PBE gives CrMoC2 (R-3m) (-1% biaxial strain in the (0001) plane) a volume of 10 A^3/atom. PBE gives Ba2ZrSnO6 (P4/mmm) a volume of 15 A^3/atom. MACE-MPA-0 (machine-learned potential) predicts that KLaO2 (R-3m) has a volume of 19 A^3/atom. Measurements on it find a volume of 18.49 Å³/atom (diffraction). EAM (force field) gives CoAgCu2 (Pmm2) (-1.6% uniaxial strain along [001]) a volume of 13 A^3/atom. PBEsol gives LaY2ScO6 (P3m1) a volume of 13 A^3/atom. r²SCAN gives Au9InSn2 (P2) a volume of 19 A^3/atom. SevenNet-l3i5 (machine-learned potential) gives CrN (I4/mmm) (+1% biaxial strain in the (001) plane) a volume of 9 A^3/atom. Experimentally, unstrained CrN (Fm-3m) has a volume of 8.92 Å³/atom (diffraction). PET-OMat-S (machine-learned potential) gives In2GaB2P5 (R3m) a volume of 19 A^3/atom. PBE+U gives Lu3VO7 (C222_1) a volume of 12 A^3/atom. MACE-MPA-0 (machine-learned potential) gives PdNiIn3 (P3m1) a volume of 19 A^3/atom. r²SCAN+rVV10 predicts that BP (P-6m2) has a volume of 16 A^3/atom. Experiment gives BP (F-43m) a volume of 11.68 Å³/atom (diffraction). WC gives PbSnSeTe (P4/mmm) (+3.6% biaxial strain in the (001) plane) a volume of 33 A^3/atom. PET-OMAD-S (machine-learned potential) gives WGeSi (I4mm) (+0.5% biaxial strain in the (001) plane) a volume of 14 A^3/atom. r²SCAN gives PdPt2Co3O6 (C2/m) (pressurized to 8 GPa) a volume of 10 A^3/atom. Stillinger-Weber (force field) predicts that ordered Cd0.75Zn0.25S (P-43m) (pressurized to 3 GPa) has a volume of 23 A^3/atom. PET-MAD-S 1.6 (machine-learned potential) predicts that Cu2NiO3 (P4_2/mmc) has a volume of 10 A^3/atom. PET-OMat-S (machine-learned potential) gives YAlO3 (R-3) (pressurized to 4.5 GPa) a volume of 11 A^3/atom. As measured, YAlO3 (P63/mmc) at ambient pressure has a volume of 12.34 Å³/atom (diffraction). LDA gives Ge2BiGaTe5 (P3m1) a volume of 28 A^3/atom. LAK gives HfTaSi2 (R-3m) a volume of 18 A^3/atom. LDA gives PbTaNb2O6 (Amm2) a volume of 12 A^3/atom. r²SCAN predicts that zinc blende MgS has a volume of 23 A^3/atom. Experimentally, MgS (Fm-3m) has a volume of 17.61 Å³/atom (diffraction). MACE-MPA-0 (machine-learned potential) predicts that RhCd2 (P4/mmm) (+0.8% (001) biaxial strain) has a volume of 22 A^3/atom. PBE predicts that Sr2RuO2S2 (Imm2) (+1.5% uniaxial strain along [001]) has a volume of 19 A^3/atom. SevenNet-l3i5 (machine-learned potential) predicts that ordered Si0.5Sn0.5 (P6_3mc) has a volume of 28 A^3/atom. PBE predicts that Tb3Ni6Al2 (Im-3m) has a volume of 16 A^3/atom. optB88-vdW predicts that Au3Cu (Pm-3m) has a volume of 17 A^3/atom. Experimentally, it has a volume of 15.58 Å³/atom (diffraction). CHGNet 0.3.0 (machine-learned potential) gives ordered PbS0.5Te0.5 (P4/nmm) (pressurized to 1.5 GPa) a volume of 31 A^3/atom. PBEsol gives AuBiTeSe (R3m) a volume of 25 A^3/atom. r²SCAN gives PbSrFeBiO6 (F-43m) (at 9 GPa) (remark: not the ground state; doubtful) a volume of 13 A^3/atom. r²SCAN+SOC gives HgIn (R-3m) (-1.2% (0001) biaxial strain) a volume of 25 A^3/atom. Experiment gives unstrained HgIn (R-3m) a volume of 24.25 Å³/atom (diffraction). PBEsol predicts that TiMoSi4 (Amm2) (+2.4% (100) biaxial strain) has a volume of 14 A^3/atom. rVV10 predicts that Au2Bi2PNCl2 (R3m) (pressurized to 1.5 GPa) has a volume of 24 A^3/atom.